DFT results

* AlFeBi2O6 (R3), biaxially strained by +2% in the (0001) plane: MACE-MPA-0 (machine-learned potential) (remark: not the ground state) atomic volume 12.7 Å³/atom
* Y2SiWO8 (I-4): PET-OMat-S (machine-learned potential) atomic volume 11.9 Å³/atom
* Zn$_4$MgO$_5$ (C2/m), ε_[001] = +2.25%, uniaxial: GGA-PBEsol atomic volume 9.7 Å³/atom
* orthorhombic beryllium silicon nitride: PET-OMat-S (machine-learned potential) atomic volume 8.5 Å³/atom [expt.: volume 8.36 Å³/atom (diffraction)]
* MoTaHfC$_3$ (P$\bar{3}$m1), external pressure of 5 GPa: r²SCAN atomic volume 11.1 Å³/atom
* SnHf$_3$O$_8$ (Amm2): GGA-PBEsol atomic volume 11.0 Å³/atom
* Y$_6$AlC$_2$Pb (P4/mmm): LDA atomic volume 22.1 Å³/atom
* Ga2In2AsSb3 (Pm), -1% biaxial strain in the (100) plane: r²SCAN atomic volume 29.9 Å³/atom
* VFeLa$_2$O$_6$ (P4/mmm): MACE-MPA-0 (machine-learned potential) atomic volume 12.4 Å³/atom
* Zr2Mo2Si3Ge (Pm): GGA-PBE atomic volume 17.0 Å³/atom
* MoVTaSi$_6$ (P2), external pressure of 6 GPa: CHGNet 0.3.0 (machine-learned potential) atomic volume 13.3 Å³/atom
* WC-type molybdenum mononitride: GGA-PBEsol atomic volume 9.9 Å³/atom [expt.: MoN (P63mc): volume 10.01 Å³/atom (diffraction)]
* hexagonal GST124: r²SCAN+rVV10 atomic volume 30.9 Å³/atom
* Pt$_4$GeSi$_3$ (Pmn2$_1$), (010) biaxial strain, ε = +1.2%: SevenNet-l3i5 (machine-learned potential) atomic volume 16.0 Å³/atom
* LaScO$_3$ (lanthanum scandate) (P2/m): GGA-PBE atomic volume 14.4 Å³/atom [expt.: LaScO3 (Pnma): volume 13.31 Å³/atom (diffraction)]
* Mn$_3$SSe$_2$ (C2/m), (010) biaxial strain, ε = +1.5%: GGA-PBEsol atomic volume 18.0 Å³/atom
* antifluorite Mg2Ge (Fm-3m): PBE+D3 atomic volume 21.2 Å³/atom
* WSnO$_5$ (Pm), ε_[001] = -3.6%, uniaxial: GGA-PBE atomic volume 13.7 Å³/atom
* AlGaSe$_3$ (C2/m): r²SCAN atomic volume 22.4 Å³/atom
* ZnCdS$_2$ (P3m1), (11$\bar{2}$0) biaxial strain, ε = -2%: GGA-PBEsol atomic volume 21.5 Å³/atom
* GaIn$_3$SbAs$_3$ (R3m), (0001) biaxial strain, ε = -1%: MACE-MPA-0 (machine-learned potential) atomic volume 29.3 Å³/atom
* Ruddlesden-Popper Sr2SnO4 (I4/mmm), -1% biaxial strain in the (100) plane: rigid-ion Morse (force field) atomic volume 14.8 Å³/atom
* Zr$_3$HfO$_8$ (Amm2): SevenNet-0 (machine-learned potential) atomic volume 11.6 Å³/atom
* 4H-zinc sulfide, initially P63mc: r²SCAN atomic volume 19.6 Å³/atom [expt.: volume 19.81 Å³/atom (4-layer polytype, diffraction)]
* WSn$_2$O$_5$ (C2/m): PET-MAD-S 1.6 (machine-learned potential) atomic volume 16.7 Å³/atom
* BiSb (bismuth antimonide) (Fm$\bar{3}$m): PBE+D3(BJ) atomic volume 31.8 Å³/atom
* ReMo$_2$HfS$_8$ (P3m1), ε_[0001] = -4.5%, uniaxial: PBE+D3(BJ) atomic volume 17.5 Å³/atom
* nordenskiöldine (CaB$_2$SnO$_6$), external pressure of 8 GPa: GGA-PBE atomic volume 10.7 Å³/atom [expt.: CaB2SnO6 (R-3) at ambient pressure: volume 10.96 Å³/atom (diffraction)]
* NbAs (niobium arsenide) (I4$_1$md): GGA-PBEsol atomic volume 17.2 Å³/atom [expt.: volume 17.39 Å³/atom (diffraction)]
* VMn$_3$Ag$_2$O$_8$ (P31c): PBE+U atomic volume 12.1 Å³/atom
* HfSSe (C2/m), external pressure of 3 GPa: PET-MAD-S 1.6+D3(BJ) (machine-learned potential) atomic volume 22.1 Å³/atom
* rhombohedral barium titanate (R3m), (0001) biaxial strain, ε = -1.6%: optB86b-vdW+U (remark: doubtful) atomic volume 12.8 Å³/atom [expt.: unstrained BaTiO3 (R3m): volume 12.83 Å³/atom (diffraction)]